Calculated properties

We ran vdW-DF3-opt2 on yellow-phase cesium tin triiodide in Pnma and found that its cell length a is 10.355 Å, its b is 4.713 Å and its unit-cell parameter c is 17.598 Å. When it is measured, a = 10.35, b = 4.763, c = 17.684 Å (300 K, X-ray diffraction, on the paper's own axes).

We ran vdW-DF2 on EuMnO3 in Pnma and found that its Eu spin moment is 6.28 Bohr magnetons and its Mn spin moment is 2.87 Bohr magnetons.

When cubic GeTe in Fm-3m is calculated with RPBE, the volume per atom is 28.0 Å³/atom. In experiments on it, the volume is 27.27 Å³/atom (diffraction).

When orthorhombic palladium disulfide in Pbca is calculated with B3LYP (remark: it relaxed far from the starting structure), the theoretical band-gap energy is 2.38 eV. Experiment gives it a band gap of 0.7 eV.

We ran r2SCAN on defect chalcopyrite cadmium indium telluride and found that its cell length a is 6.359 Å and its unit-cell parameter c is 12.573 Å. Measurements on CdIn2Te4 (I-4) find a = 6.205, c = 12.401 Å (X-ray diffraction).

When rock-salt silver(I) chloride is calculated with r2SCAN, the cell length a is 5.548 Å. Measurements on it find a = 5.54 Å.

When Bi7O5F11 in C2 is calculated with revPBE, the E_form is -1.91 eV/atom.

When CsSmCdSe3 in Cmcm is calculated with optB86b-vdW, the volume per atom is 31.7 Å³/atom. Experimentally, CsSmCdSe3 (Cmcm) has a volume of 31.66 Å³/atom (153 K, diffraction).

When manganese(II) orthosilicate olivine is calculated with PBE, the Mn spin moment is 4.13 Bohr magnetons. Experimentally, it has an ordered moment of 4.33 μB (tephroite, single crystal, for Mn, 20 K, M2 site, antiferromagnetic component, in applied magnetic field, polarized neutron diffraction).

We ran r²SCANh on reedmergnerite (NaSi3BO8) and found that its single-crystal elastic constant C33 is 120 GPa, its single-crystal elastic constant C44 is 61.2 GPa and its single-crystal elastic constant C66 is 40.3 GPa.

We ran AM05 on α-FeP4 in P21/c and found that its volume per atom is 14.0 Å³/atom. In experiments on FeP4 (C2221), the volume is 14.13 Å³/atom (diffraction).

When Ba2Cu3O4Cl2 in I4/mmm is calculated with AM05, the volume per atom is 19.4 Å³/atom. As measured, it has a volume of 19.10 Å³/atom (diffraction).

When Tl2Cu2SnS4 in Ibam is calculated with PBE0, the volume per atom is 23.4 Å³/atom. In experiments on it, the volume is 22.58 Å³/atom (175 K, diffraction).

When C14 YOs2 in P63/mmc is calculated with PBEsol, the volume per atom is 17.5 Å³/atom.

We ran PBEsol on BeTe in F-43m (on the r2SCAN structure) (remark: on the structure from r²SCAN) and found that its optical permittivity ε_opt is 7.48. Experiment gives it an electronic permittivity of 6.9.

When sodalite-type Ca4Al6WO16 in I-43m is calculated with PBEsol, the isotropic shear modulus is 33.4 GPa, the Young's modulus (isotropic average) is 88.7 GPa, the isotropic Poisson ratio ν is 0.327, the single-crystal elastic constant C11 is 108 GPa, the single-crystal elastic constant C12 is 73.9 GPa and the single-crystal elastic constant C13 is 73.9 GPa.

We ran LAK on NaB3O5 in P21/c and found that its volume per atom is 10.9 Å³/atom. In experiments on it, the volume is 11.12 Å³/atom (diffraction).

We ran LDA on LuCo3B2 in P6/mmm and found that its magnetic moment per atom is 0.00 μ_B/atom.

When cubic perovskite europium titanium oxide is calculated with r²SCAN+D3, the E_form is -3.50 eV/atom.

We ran vdW-DF2 on inverse spinel NiFe2O4 in Imma (remark: without LO-TO splitting) and found that its ω_max(Γ) is 568 cm⁻¹. Experiment gives NiFe2O4 (spinel, Fd-3m) a highest zone-centre phonon of 700 cm⁻¹ (powder, Raman).

When monoclinic Berthollet's salt is calculated with optB88-vdW, the E_form is -0.87 eV/atom. When it is measured, the formation enthalpy is -397.7 kJ/mol (298.15 K, National Bureau of Standards evaluation of thermochemical measurements).

We ran r²SCAN-L on Ni3S4 in Fd-3m and found that its cell length a is 9.450 Å. In the lab, Ni3S4 (Fd-3m) shows a = 9.48 Å.

When A15 Cr3Ga is calculated with rev-vdW-DF2, the magnetic moment per atom is 0.00 μ_B/atom.

When diamond-cubic germanium in Fd-3m is calculated with r2SCAN, the cell length a is 5.680 Å. Experiment gives it a = 5.646 Å (298 K).